Computed values

compound  space group  case  method  remark  result  observed
TaNb5Sb6  Cm  -  r2SCAN meta-GGA  -  a-axis lattice constant 12.81 Å; lattice parameter b 3.718 Å; c lattice constant 11.19 Å; angle between the a and c axes of the conventional cell 107.0 °  -
MoSeTe  P3m1  isolated sheet, 2 layers thick  DFT-LDA  -  VBM depth below vacuum 4.46 eV  -
ordered Hg0.5Cd0.5S0.5Te0.5  R3m  (11-20) surface plane, film thickness 8.9 Å  DFT (PBEsol)  -  electron affinity χ 4.14 eV  -
ordered NiSb0.5As0.5  P-6m2  (11-20) surface plane, film thickness 9.4 Å  DFT-LDA  -  work function Φ 4.85 eV  -
TaV5N6  P-62m  -  DFT (PBEsol)  -  theoretical energy gap 0.00 eV  -
K3B2Ta2NbO12  Amm2  -  r2SCAN meta-GGA  doubtful  directionally averaged hole effective mass (harmonic mean) 3.058 m_e  -
Ni3Al5  P4/mmm  gold replacing nickel (site 2 of 3), x_Au = 16.7%  DFT (PBE)  -  D(E) averaged from about 0.4 eV below to about 0.4 eV above EF 0.383 states/eV per atom  -
PdPtHgTe3  C2/m  -  r2SCAN meta-GGA  -  average volume per atom 25.3 Å3/atom  -
FeB  Pnma  -  DFT (PBEsol)  -  D(E) averaged from about 0.2 eV below to about 0.2 eV above EF 0.784 states/eV per atom; spin polarization near EF -75.38 %; largest on-site spin moment 1.158 Bohr magnetons  ordered moment 1.1 μB (for Fe, 4 K, magnetisation)
AlCu  P-6m2  -  DFT (PBEsol)  doubtful  D(E) averaged from about 0.4 eV below to about 0.4 eV above EF 0.229 states/eV per atom  -
InGaNAs  P3m1  neutral arsenic vacancy defect (next to 4 In), pure-element reservoirs, 32-atom supercell  PBE+D3(BJ)  doubtful: it includes the strain energy of another functional's geometry  ΔEf 0.01 eV  -
Ti2HfCN2  Imm2  neutral titanium-on-hafnium antisite, pure-element reservoirs, 30-atom supercell  DFT (PBEsol)  -  ΔEf 0.10 eV  -
ordered Mg0.5Hg0.5Se  R3m  (11-20) surface plane, film thickness 10.7 Å  r²SCAN+D3(BJ)  -  VBM depth below vacuum 5.93 eV  -
ZrS  P63/mmc  (10-10) surface plane, film thickness 8.7 Å  PET-OMat-S (machine-learned potential)  -  E_surf 1.00 J m⁻²  -
Ni6CuAgAl8  Cmmm  -  DFT (PBE)  doubtful: it includes the strain energy of another functional's geometry  ΔE_mix vs. Cmmm Ni3AgAl4 and Cmmm Ni3CuAl4 7.003 meV per atom  -
TlBiF4  P21  neutral thallium-on-bismuth antisite, pure-element reservoirs, 24-atom supercell  DFT (PBEsol)  doubtful: it includes the strain energy of another functional's geometry  ΔEf 2.35 eV  -
Al3S4  I41/amd  gallium replacing aluminum (6-fold site), 1/12 substitution  PET-OMAD-S (machine-learned potential)  -  energy of substitution 0.63 eV  -
ordered In0.2Ga0.8As0.5Sb0.5  P1  neutral arsenic vacancy defect (site 2 of 5), cell size N_atoms = 40  WC  -  theoretical occupied-unoccupied gap 0.000 eV  -
Ac2O2BrCl  P4mm  -  DFT-LDA  -  average volume per atom 21.1 Å3/atom  -
SbFeO3  R3c  neutral O vacancy, 30-atom cell, from the pure elements  DFT (PBEsol)  -  ΔEf 3.42 eV  -
Ta2NbC3  P-3m1  -  DFT (PBE)  -  D(E) averaged from about 0.2 eV below to about 0.2 eV above EF 0.292 states/eV per atom  -
Cd3AgZn4  Im-3m  -  vdW-DF2  -  D(E) averaged from about 0.4 eV below to about 0.4 eV above EF 0.286 states/eV per atom  -
Ba3SrNb2O9  P-3m1  nitrogen replacing oxygen (6-fold site), 1/18 substitution  SevenNet-l3i5 (machine-learned potential)  -  energy of substitution 4.90 eV  -
H4PF  P63mc  selenium replacing fluorine, 1/6 substitution  r2SCAN meta-GGA  -  energy of substitution 4.87 eV  -